DFT results

When ScVO4 (I41/amd) is measured, the optical gap is 3.49 eV (77 K, lowest band of the luminescence excitation spectrum).
Q: What does DFT-HSE06 give for zircon-type scandium vanadate [#141]?
A: The calculated band gap is 4.25 eV.